Computed values

crystal & symmetry & case & method & remark & volume [Å³/atom] & observed \\
\hline
MAX-phase V$_2$GaC & - & +1.2% uniaxial strain along [11-20] & DFT-LDA & - & 11.4 & - \\
rhombohedral YFO (YFeO$_3$) & R-3c, rhombohedral & - & r2SCAN meta-GGA & - & 11.4 & YFeO3 (Pnma): volume = 11.19 Å³/atom (diffraction) \\
orthorhombic YScB$_4$ & Immm, orthorhombic & - & mBEEF & - & 11.1 & - \\
Mn2CoAl & F-43m & +0.5% uniaxial strain along [001] & DFT (PBEsol) & doubtful & 11.3 & - \\
TeAsCl & P3m1 & - & PET-MAD-S 1.6+D3(BJ) (machine-learned potential) & - & 26.7 & - \\
cubic thallium(I) astatide (TlAt) & Fm-3m, cubic & - & DFT (PBEsol) & - & 42.6 & - \\
tetragonal Pt$_2$CuAl & I4/mmm, tetragonal & - & HISS & - & 13.7 & - \\
Ru4Al3Sn & Pmmm & - & r2SCAN meta-GGA & - & 14.1 & - \\